First-principles data

GAM predicts that Ga4InPAs4 (space group No. 160) (at 4 gigapascals) has a volume of 23.5 Å³ per atom.
PBEsol predicts that niobium ruthenium germanide (NbRu5Ge4) (space group No. 123) has an elastic constant C33 of 371.1 GPa, an elastic constant C44 of 56.70 GPa, a Poisson's ratio (Hill average) of 0.355, a longitudinal speed of sound in a polycrystal of 5.737 km/s, a transverse speed of sound in a polycrystal of 2.718 km/s and an elastic Debye temperature of 379.1 K.
LDA gives silver zirconium fluoride (Ag3ZrF7) (space group No. 160) a calculated smallest direct gap of 1.355 eV.
HISS predicts that Ta3MoO8 (space group I4/mmm) (remark: doubtful) has a calculated band gap of 1.13 eV.
HSE06 gives spinel In2CdO4 (at 8 gigapascals) a volume of 13.3 Å³ per atom. When In2CdO4 (Fd-3m) at ambient pressure is measured, the volume is 13.75 Å³/atom (diffraction).
r²SCAN gives lead oxide (Pb3O4) (space group No. 55) (uniaxial [100] strain of +1%, laterally clamped) a mean electron mass of 0.54 electron masses.
PBEsol gives hafnium zirconium titanium germanide (HfZr3Ti4Ge4) (space group No. 38) a volume of 17.5 Å³ per atom.
LDA gives PbHgMg4Se4Te2 (space group No. 8) a hole mass (harmonic mean over directions) of 0.887 m_e.
OFR2 predicts that cobalt aluminum silicide (Co2AlSi) (space group No. 225) (alternating spin-up and spin-down (111) planes) has a density of states within about 0.4 eV of the Fermi level of 0.771 states/eV per atom, a largest spin moment on one atom of 0.000 μB and an energy relative to the ferromagnetic start of 88.05 meV per Co atom.
r²SCAN gives In4NAs3 (space group P3m1) (on the lattice of In4NP3) a density of states within about 0.2 eV of the Fermi level of 0.067 states/eV per atom, a shear modulus (Hill average) of 23.39 GPa, a Young's modulus (Hill average) of 64.78 GPa, an elastic constant C11 of 121.9 GPa, an elastic constant C12 of 77.74 GPa and an elastic constant C13 of 70.90 GPa.
LMBJ predicts that C2N4O4S3 (space group No. 15) has a calculated band gap of 2.48 eV.
LDA gives barium cobalt silicide (BaCo2Si) (space group No. 194) ((0001) plane strained biaxially by -3.6%, remaining dimensions unchanged) a net moment of 0.00 μB per atom.
r2SCAN+D3(BJ) gives NbSeS (space group No. 164) (P-3m1 ordering, 38% unlike pairs) a density of 5.492 g/cm³, a mean distance to the nearest neighbour of 2.514 Å, a lattice constant a of 3.425 Å and a lattice constant c of 24.28 Å.
SevenNet-0 (machine-learned potential) predicts that PdNi5 intermetallic (space group No. 189) has a shear modulus (Hill average) of 67.42 GPa, a Young's modulus (Hill average) of 182.5 GPa, an elastic constant C11 of 292.2 GPa, an elastic constant C12 of 172.7 GPa, an elastic constant C13 of 143.8 GPa and an elastic constant C33 of 366.2 GPa.
HSE06 predicts that tin telluride (SnTe) (space group No. 194) (hexagonal wurtzite as starting point) (remark: doubtful: it includes the strain energy of another functional's geometry) has an energy relative to the NiAs type structure of 79.95 meV/atom.
r²SCAN predicts that ZrPd5Zn intermetallic (space group No. 123) has an elastic constant C44 of 73.56 GPa, a Poisson's ratio (Hill average) of 0.329, a longitudinal speed of sound in a polycrystal of 4.802 km/s, a transverse speed of sound in a polycrystal of 2.425 km/s and an elastic Debye temperature of 320.2 K.
PBEsol predicts that Rb3SbF6 (space group No. 146) ((0001) plane strained biaxially by +2%, remaining dimensions unchanged) has a calculated band gap of 4.33 eV.
PET-OMat-S (machine-learned potential) gives RuCo3Al4 intermetallic (space group No. 123) a shear modulus (Hill average) of 105.6 GPa, a Young's modulus (Hill average) of 264.5 GPa, an elastic constant C11 of 272.8 GPa, an elastic constant C12 of 126.8 GPa, an elastic constant C13 of 126.4 GPa and an elastic constant C33 of 301.5 GPa.
r²SCAN predicts that niobium hafnium oxide (Nb2HfO6) (space group No. 15) has a calculated band gap of 0.00 eV.
r2SCAN+D3(BJ) predicts that rhombohedral NbKO3 (-3% (11-20) biaxial strain) has an energy relative to the unstrained cell of 22.02 meV/atom and a mean in-plane stress, positive in tension of -10.27 GPa.
rev-vdW-DF2+U+SOC gives calcium chromium sulfide (CaCr2S4) (space group No. 10) (UUD spin structure) a calculated band gap of 1.10 eV.
SevenNet-l3i5 (machine-learned potential) gives scandium bismuth sulfide (Sc2BiS) (space group No. 166) a shear modulus (Hill average) of 27.71 GPa, a Young's modulus (Hill average) of 74.78 GPa, an elastic constant C11 of 119.3 GPa, an elastic constant C12 of 56.42 GPa, an elastic constant C13 of 66.75 GPa and an elastic constant C33 of 128.7 GPa.
MS0 gives Re3Se2Te4 (space group No. 156) a density of states within about 0.2 eV of the Fermi level of 0.886 states/eV per atom.
PBEsol gives lutetium bismuth aluminum nitride (Lu3Bi3Al2N) (space group No. 42) a volume of 24.6 Å³ per atom.
PBEsol gives In4ZnP4Se (space group No. 160) a mean electron mass of 0.05 electron masses.
r2SCAN+rVV10 predicts that Bi3SbTe6 (space group No. 166) (at 6 gigapascals) (remark: doubtful: the gap is so narrow that the bands may be crossed or inverted) has a calculated smallest direct gap of 0.143 eV.
SevenNet-l3i5+D3(BJ) (machine-learned potential) gives AlSiO3 (space group No. 162) a volume of 11.0 Å³ per atom.
LAK gives silver chromium telluride (AgCrTe2) (space group No. 8) (remark: not the ground state; doubtful: it includes the strain energy of another functional's geometry) an energy of formation of -0.25 eV per atom.
RPA@r2SCAN predicts that Ta2Pb intermetallic (space group No. 139) has an energy of formation of 0.23 eV per atom.
AM05 gives AgLi2IrH6 (space group P-3m1) (+1% biaxial strain in the (0001) plane, other dimensions held) a calculated smallest direct gap of 2.541 eV.
PBEsol gives MnNa2SiSe4 (space group No. 81) (+1% (100) biaxial strain) a volume of 25.7 Å³ per atom.
MACE-MPA-0+D3(BJ) (machine-learned potential) predicts that P (space group No. 166) (at 6 gigapascals) has a volume of 18.4 Å³ per atom. When P (Cmce) at ambient pressure is measured, the volume is 19.03 Å³/atom (293 K, diffraction).